Simulation summary

- Mn2As (P4/nmm): GGA-PBEsol mean atomic volume 13.1 A^3/atom; vs measured: volume = 14.86 Å³/atom (diffraction)
- AgY$_2$Cd (P4/mmm, #123), (001) biaxial strain, ε = -2.4%: HSE mean atomic volume 25.1 A^3/atom
- Lu$_2$MgGeO$_6$ (R3, #146), (0001) biaxial strain, ε = +2.4%: SevenNet-0 (machine-learned potential) mean atomic volume 11.8 A^3/atom
- HfSr$_2$O$_4$ (Pbam, #55): MACE-MPA-0 (machine-learned potential) mean atomic volume 15.2 A^3/atom
- SnInNb$_4$Hf$_4$ (Cmmm, #65): HSE mean atomic volume 20.3 A^3/atom
- Bi$_3$ScAs$_4$O$_{16}$ (P2, #3): r²SCAN mean atomic volume 12.5 A^3/atom
- Ca$_4$AsSeSCl (I$\bar{4}$m2, #119): MACE-MPA-0 (machine-learned potential) mean atomic volume 25.7 A^3/atom
- Nb$_3$TaTi$_2$ (Cmmm, #65): PET-OMAD-S (machine-learned potential) mean atomic volume 17.1 A^3/atom